Sr3Ag2O4Cl2 (I4/mmm); optB86b-vdW; volume: 17.4 Å³ per atom
TiMoSn (Cmcm); r2SCAN meta-GGA; energy of formation: -0.15 eV per atom
CsRbCl2F2 (I4mm); HSE06 hybrid DFT; calculated band gap: 4.67 eV
Pd3P2Se6S2 (P-3m1); r2SCAN+rVV10; energy of formation: -0.29 eV per atom
montroydite (HgO); r2SCAN+rVV10; volume: 16.0 Å³ per atom [experiment: volume = 16.07 Å³/atom (diffraction)]
ZnGa2GeO6 (R3); r2SCAN, averaged at 300 K; mean hole mass: 3.36 mₑ
Na2ZrCl6 (P212121); r2SCAN+rVV10; calculated band gap: 4.05 eV
ScAl3(BO3)4 (R32), temperature: 300; Boltzmann equation in r2SCAN; mean lattice thermal conductivity in r2SCAN at 300 K: 9.6 W/(m K); lattice thermal conductivity in its worst direction at 300 K by the Boltzmann equation in r2SCAN: 8.62 W/(m K); ratio of the best direction's lattice thermal conductivity to the worst's at 300 K by the Boltzmann equation in r2SCAN: 1.34; mean width of the phonons, as a share of their frequency, at 300 K by the Boltzmann equation in r2SCAN: 1.2 %; share of the lattice thermal conductivity that is tunnelling between modes at 300 K by the Boltzmann equation in r2SCAN: 8 %